DFT results

## Cs2MgPbS4 in I-42m
r²SCAN results
average electron effective mass: 0.64 mₑ

## BeMg3S4 in P-43m
r²SCAN results
maximum zone-centre vibrational frequency of the computational cell: 464.0 cm^-1

## BaCu2Si2N in Fmmm
LDA results
N(E) within ~0.4 eV of E_F: 0.322 states/eV per atom

## AgCuHgSiSe4 in I-4
GGA-PBEsol results
K_0: 64 GPa

## CdInAsTe in R3m
r2SCANh results
calculated smallest valence-to-conduction band gap at the same k-point: 0.457 eV

## La2CuGeAl6 in P4mm
GGA-PBEsol results
cell volume per atom: 19.7 Å³ per atom

## Mg2CdZn2Se5 in R3m, on the lattice of Mg2CdZn2S5
DD-RSH-CAM+SOC results
calculated smallest valence-to-conduction band gap at the same k-point: 3.189 eV

## W2IrCo in I4/mmm
GGA-PBEsol results
C13: 225.8 GPa
C33: 560.7 GPa
C44: 207.8 GPa
direction-averaged Drude plasma frequency: 6.668 eV
basal-plane Drude plasma energy ħω_p: 6.906 eV
bare c-axis plasma frequency ω_p,c: 6.163 eV

## L12 MnNi3 in Pm-3m, (001) in-plane biaxial strain of -1.6%
r²SCAN results
N(E) within ~0.2 eV of E_F: 0.484 states/eV per atom
average electron speed at the Fermi level: 4.640 10⁵ m/s
spin polarisation near the Fermi level: -22.36 %
largest local magnetic moment (spin contribution): 3.588 μB
strain energy: 4.987 meV per atom
average of the two in-plane principal stresses (tension taken as positive): -4.617 GPa
measured: unstrained MnNi3 (Pm-3m): ordered moment 3.5 μB (for Mn, roughly)

## KNaSe6At2 in R3
HSE results
calculated bandgap: 1.85 eV

## Sn2Si3C3 in Pm
r²SCAN results
frequency of the lowest Γ-point optical mode (negative values denote imaginary frequencies): 73.49 cm^-1

## MgCo2In in Fm-3m
LDA results
formation energy from the elements: 0.01 eV per atom

## NiWTe in P3m1
rVV10 results
cell volume per atom: 18.0 Å³ per atom

## TlPN2 in Fd-3m
r²SCAN results
frequency of the lowest Γ-point optical mode (negative values denote imaginary frequencies): -180.7 cm^-1

## GaAl3AsSb3 in R3m, uniaxial [1-100] strain of -3%
PET-OMat-S+D3(BJ) (machine-learned potential) results
cell volume per atom: 27.0 Å³ per atom

## AlInGa2P3As in Cm
LDA results
maximum zone-centre vibrational frequency of the computational cell: 443.5 cm^-1
formation energy referenced to the Fmm2 phases of In2Ga2P3As and Al2Ga2P3As: -1.970 meV per atom

## CaFe2SiP in I4mm
GGA-PBEsol results
K_0: 121 GPa

## alpha-gallium oxide, (10-10) in-plane biaxial strain of -2.4%
HISS results
calculated bandgap: 6.05 eV
measured: unstrained Ga2O3 (α, corundum, R-3c): band gap 5.1 eV

## B4PAs2Sb in Pmm2
GFN1-xTB (tight binding) results
cell volume per atom: 13.5 Å³ per atom

## Mg5Se2Te3 in I-4m2
vdW-DF-C09 results
remark: doubtful
directionally averaged hole effective mass (harmonic mean): 0.521 mₑ

## In2Al2N3As in Cmm2
HSE results
remark: without LO-TO splitting
top zone-centre optical mode: 616 cm^-1

## ScZn3AlO6 in R3m
PET-MAD-S 1.6+D3(BJ) (machine-learned potential) results
remark: without LO-TO splitting
top zone-centre optical mode: 737 cm^-1

## ScGeSe3 in Cmc21, (010) in-plane biaxial strain of +1%
OFR2 results
N(E) within ~0.2 eV of E_F: 0.264 states/eV per atom

## In2Al5Sb7 in R3m
GGA-PBEsol results
formation energy from the elements: -0.09 eV per atom